Computed values

[PBE] orthorhombic ordered Hf0.5Zr0.5Si in Pmc21, (010) surface plane, 5.3 Å thick film: average distance from each atom to its closest neighbor = 2.567 Å, slab thickness d between the centres of the outermost atoms = 4.223 Å, smallest interatomic separation = 2.424 Å
[PBE] orthorhombic Re2AlB2 in Cmmm, (110) surface plane, 11.7 Å thick film: DOS within ~0.2 eV of E_F = 0.487 states/eV per atom
[PBE] SrAgNiAs2 in I-4m2, (100) surface, 4.3 Å film: E_vac − E_F = 3.66 eV
[PBEsol] orthorhombic Fe3PtPdNi in Amm2: magnetic moment per atom = 1.62 μB/atom
[PBE+D3(BJ)] O1-NiO2 in P-3m1, copper-on-nickel substitution (Cu_{Ni}), (0001)-oriented, in-plane biaxial strain of -0.5%, 1 of 9 sites doped (remark: doubtful): ΔE_sub = 2.16 eV
[LDA] K4Li2AsP in Amm2: cell volume per atom = 27.0 Å^3/atom
[r2SCAN+D3(BJ)] monoclinic W5Mo2C7 in Cm, neutral hydrogen in an interstitial position (H_{i}), 42-atom supercell, elemental reference states (remark: doubtful: it includes the strain energy of another functional's geometry): E_f = 0.52 eV
[PBE+D3(BJ)] wurtzite MgTe in P63mc (remark: doubtful: it includes the strain energy of another functional's geometry): E_f = -0.80 eV per atom; vs experimental value: formation enthalpy = -208 kJ/mol (powder, tabulated experimental enthalpy)
[r2SCAN] HfZrC2 in R-3m, Y substituting for Zr, under +1% of biaxial strain in the (0001) plane ({111} on the underlying cubic axes), 1 in 8: DOS within ~0.4 eV of E_F = 0.151 states/eV per atom
[PET-OMat-S (machine-learned potential)] tetragonal InGaTe5 in I-4: E_f = -0.24 eV per atom
[PBEsol] 2H-InAs: calculated bandgap energy = 0.00 eV; vs experimental value: InAs (wurtzite, P63mc): band gap = 0.44 eV (nanostructure, 300 K, polarized photocurrent spectroscopy)
[PET-OMAD-S (machine-learned potential)] triclinic ScGaAl6N8 in P1: E_f = -1.38 eV per atom
[r2SCAN] monoclinic TiSn2SiO8 in C2/m (remark: doubtful: it includes the strain energy of another functional's geometry): E_f = -2.44 eV per atom
[PBE] orthorhombic NiGe, (010) surface plane, 7.0 Å thick film: E_vac − E_F = 4.54 eV
[PBE+D3(BJ)] trigonal In2Ga2S3Se in P3m1: unit cell dimension a = 3.760 Å, c-axis length = 16.03 Å
[PBEsol] orthorhombic FeNiF4 in Cmmm: cell volume per atom = 11.5 Å^3/atom